| Formula | Symmetry | Case | Theory | Remark | Mean atomic volume [Å^3/atom] | expt. |
|---|---|---|---|---|---|---|
| Sn5In7 | Pmm2, orthorhombic | - | PBEsol | - | 26.1 | - |
| Bi5Ir5Ta4 | I-4, tetragonal | - | PBEsol | - | 21.9 | - |
| Zr3Mo5 | Im-3m | - | SevenNet-l3i5 (machine-learned potential) | - | 18.0 | - |
| Zr3Al4C6 | R-3m, rhombohedral | - | PBEsol | - | 12.0 | Zr3Al4C6 (R3m): volume 11.97 Å³/atom (diffraction) |
| Mo3AsP2 | R32, rhombohedral | R32 ordering, 42% unlike pairs | PBEsol | - | 14.7 | - |
| GaCoSc2 | P4/mmm, tetragonal | - | r2SCAN | - | 17.3 | - |
| Ni5Pt2Fe2Mn | P4mm, tetragonal | [001] axis strained uniaxially by -2.4% | PBEsol | - | 11.8 | - |
| LiPt2 | Fd-3m | - | SevenNet-0 (machine-learned potential) | - | 17.2 | volume 18.29 Å³/atom (diffraction) |
| HfScNO2 | Imma, orthorhombic | under an applied pressure of 2.5 GPa | SevenNet-0 (machine-learned potential) | - | 12.1 | - |
| Sc6CuTeSe | P-62m | - | r²SCAN+SOC | - | 20.9 | - |
| Ag2Cu3Ru4 | Imm2, orthorhombic | under an applied pressure of 2 GPa | PBEsol | - | 13.3 | - |
| Al2NP | R3m, rhombohedral | under an applied pressure of 4 GPa | HSE06 | - | 14.5 | - |
| Y2Ag2ZrSnS8 | C2/m | - | PBEsol | - | 22.9 | - |
| Fe5Co2Pt | R3m | - | EAM (force field) | - | 11.5 | - |
| CSe2 | P42/mnm | at 1.5 GPa | SCAN+rVV10 | - | 25.8 | - |
| Au2HgSiSe4 | Pmn21 | - | PBEsol | - | 24.6 | - |
| GaIn3P3Sb | Cm, monoclinic | [010] axis strained uniaxially by +3% | r2SCAN | - | 26.7 | - |
| Sc2HfZr3Zn6 | I4mm | -2% biaxial strain in the (001) plane | r2SCAN | - | 18.0 | - |
| Ga3LiCa | I-4m2, tetragonal | [100] axis strained uniaxially by -3% | r2SCAN | - | 19.1 | - |
| Sn2InNi4Sb | I4/mmm, tetragonal | - | GAM | - | 18.5 | - |
| ScNb2O6 | P21 | -1% uniaxial strain along [100] | PET-OMat-S (machine-learned potential) | - | 12.3 | - |
| NiRhVTa5 | P1, triclinic | P1 ordering, 58% unlike pairs | PBEsol | - | 15.8 | - |
| Al2B2P3Sb | P3m1, trigonal | - | LDA | - | 16.4 | - |
| Nb3ZrSe8 | R-3m, rhombohedral | - | GFN1-xTB (tight binding) | doubtful: it relaxed to a cell whose proportions differ from the given one's by over 8% | 19.3 | - |